Compound	Space group	System	Functional	Remark	Result	experiment
AlBAs₂ (112̄0)	R3m, #160	9.2 Å thick	r²SCAN	-	average distance from each atom to its closest neighbor 2.189 Å; height difference between the highest and lowest nuclei in the film 8.572 Å; minimum nearest-neighbour distance 2.015 Å	-
HfTiNi2	P21/m	(010) surface, 5.9 Å film	HISS	-	WF 3.97 eV	-
HfAuAl	P6̄m2, #187	-	MS1	-	calculated band gap Eg 0.00 eV	-
NbMoSi (101̄0)	P6̄2m, #189	11.9 Å thick	r2SCAN+SOC	-	WF 4.34 eV	-
ordered Ta₁.₅Nb₁.₅B₄	P1̄, #2	-	r²SCAN	-	E_f -0.83 eV per atom	-
La₃Co₂Ga₃ (010)	C2/m, #12	8.7 Å thick	PBEsol	-	density of states N(E) averaged over approximately EF ± 0.2 eV 0.847 states/eV per atom	-
RbLi2BiCl6	R-3	-	HSE06	doubtful: it includes the strain energy of another functional's geometry	E_f -1.63 eV per atom	-
SrCuSF	P4/nmm	Se substituting for F, 1 in 8	HSE06	-	calculated widest band gap in the vicinity of the Fermi level 2.386 eV; calculated highest occupied to lowest unoccupied eigenvalue gap 0.000 eV	undoped SrCuSF (P4/nmm): band gap 3.1 eV
Rh2MoO6	P42/mnm	neutral O vacancy (site 2 of 2), 36-atom cell, from the pure elements	r²SCAN	-	E_f 3.26 eV	-
Ge₂Si₅C₅Sn₂	R3m, #160	neutral missing germanium atom (V_Ge) (site 1 of 2), supercell size: 42 atoms	r²SCAN	-	mean outward relaxation of the nearest neighbours around the defect -0.358 Å; maximum host-atom displacement 0.483 Å	-
MgPd₂Ag	P4/mmm, #123	neutral missing silver atom (V_Ag), supercell size: 32 atoms	HSE06	-	density of states N(E) averaged over approximately EF ± 0.4 eV 0.228 states/eV per atom	-
Hf₄MoPd₃ (110)	P4/mmm, #123	4.6 Å thick	r²SCAN	-	average distance from each atom to its closest neighbor 2.650 Å; height difference between the highest and lowest nuclei in the film 2.346 Å; minimum nearest-neighbour distance 2.625 Å	-
InAsS	P2₁/m, #11	silicon replacing arsenic (Si_As), 1/8 substitution	r²SCAN	doubtful	substitutional energy 0.72 eV	-
Hf2Zr2NbS10	P3m1	neutral Hf vacancy (site 2 of 2), 45-atom cell	optB88-vdW	doubtful: the cells may differ in a second way, such as a distortion that only some of them made, so their differences needn't come from the stated change	density of states N(E) averaged over approximately EF ± 0.4 eV 0.144 states/eV per atom	-
lanthanum dititanate (110)	C2/m, #12	5.8 Å thick	vdW-DF-cx	-	IP 5.79 eV	-
anatase (titanium dioxide)	-	(110) slab, 5.3 Å thick	WC	doubtful: it includes the strain energy of another functional's geometry	surface energy per unit area 1.04 J m⁻²	TiO2 (anatase, I41/amd): mean surface energy 0.7 J/m²